1. TiMo2S8 (P-3m1): GFN1-xTB (tight binding) elastic stiffness coefficient c33 24.73 GPa, elastic stiffness coefficient c44 25.27 GPa, ν_H 0.254
2. Mg3Cd2S2Te3 (Cm): HSE06 theoretical lowest direct band-gap energy E_dir 2.093 eV
3. Fe6In2SnPb3 (Imm2), at 6 GPa: r2SCAN (remark: not the ground state) net spin moment 1.1 μB/atom
4. Ru4Cu (I4/m): PBEsol cell volume per atom 13 Å³ per atom
5. SrMnSb2 (P4/nmm), (001) in-plane biaxial strain of -0.75%: HSE06 net spin moment 0.0 μB/atom
6. Ti2CoAl (I4/mmm): PBEsol E_form -0.4 eV atom⁻¹
7. C6H15N3O7 (P21), under an applied pressure of 2 GPa: LDA theoretical lowest direct band-gap energy E_dir 3.510 eV
8. Ni8PdAu3 (P-6m2): LDA net spin moment 0.3 μB/atom
9. TiCo2Ge (P42/mmc): r²SCAN+rVV10 (remark: doubtful: it includes the strain energy of another functional's geometry) E_form -0.3 eV atom⁻¹ [experimental value: TiCo2Ge (Fm-3m): formation enthalpy -237 kJ/mol (give or take 0.039, at 298 K, by direct synthesis calorimetry)]
10. CaIrRhO6 (P-31m): SevenNet-l3i5 (machine-learned potential) E_form -1.2 eV atom⁻¹
11. Ca3MgZn3 (Imm2): HISS theoretical E_g 0.0 eV
12. ZrW2SeS5 (Cm): rev-vdW-DF2 E_form -0.9 eV atom⁻¹
13. RaCrS2 (P4/nmm): TASK DOS near E_F (about ±0.2 eV) 0.117 states/eV per atom, spin polarization ratio near the Fermi energy 100 %, maximum local spin moment 3.831 Bohr magnetons
14. InAlB2Sb4 (I-42m): PBEsol E_form 0.4 eV atom⁻¹
15. Na3BrI2 (Cm), ordered Imm2 structure: HSE06+BSE BSE refractive index at 589 nm 1.877
16. La2Sc4Bi2S (Cm): MACE-MPA-0 (machine-learned potential) K_0 49 GPa